Ta2VC3 (space group Immm)
functional: r2SCAN+rVV10
calculated E_gap: 0.00 eV

BaSn2O3 (space group P4/nmm)
functional: DFT (LDA)
calculated E_gap: 0.00 eV

GeSi11 (space group C222, orthorhombic)
functional: DFT-PBEsol
calculated E_gap: 0.00 eV

SnCd2SiO6 (space group R3, rhombohedral)
functional: mBJ
calculated E_gap: 3.57 eV

Au4AlGa3O8 (space group P-3m1)
functional: DFT-PBE
calculated E_gap: 0.00 eV

Al3As2Sb (space group I-4m2, tetragonal)
functional: DFT-HSE06
calculated E_gap: 1.87 eV

PbSnSi2O8 (space group Pmmm, orthorhombic)
functional: HSE06@PBE
calculated E_gap: 2.64 eV

CdI2-type hafnium disulfide
functional: DFT-PBE
calculated E_gap: 0.95 eV
experimental value: band gap 2.0 eV (indirect)

Ni3Co2Fe (space group P2/m, monoclinic)
functional: DFT (LDA)
calculated E_gap: 0.00 eV

HfAl2CaO6 (space group R32, rhombohedral), at 6 GPa
functional: GLLB-SC
calculated E_gap: 6.73 eV

hexagonal GeSb4Te7 (space group P-3m1)
functional: rev-vdW-DF2
remark: doubtful: the gap is so narrow that the bands may be crossed or inverted
calculated E_gap: 0.10 eV
experimental value: GeSb4Te7 (amorphous): optical gap 0.5 eV (film, optical transmission)

tetragonal barium tungstate
functional: HSE06@PBE
calculated E_gap: 6.49 eV

ordered Al0.5In1.5O3 (space group R3, rhombohedral)
functional: DFT-PBE
calculated E_gap: 1.56 eV

ordered Hf0.5Zr0.5O2 (space group Pmmn, orthorhombic)
functional: PBE0
calculated E_gap: 6.69 eV

antifluorite magnesium germanide
functional: WC
remark: doubtful: the gap is so narrow that the bands may be crossed or inverted
calculated E_gap: 0.09 eV
experimental value: band gap 0.57 eV (optical indirect gap)

Al4PAs2Sb (space group P3m1, trigonal), lattice parameters set to Ga4PAs2Sb values
functional: DFT-HSE06
calculated E_gap: 1.17 eV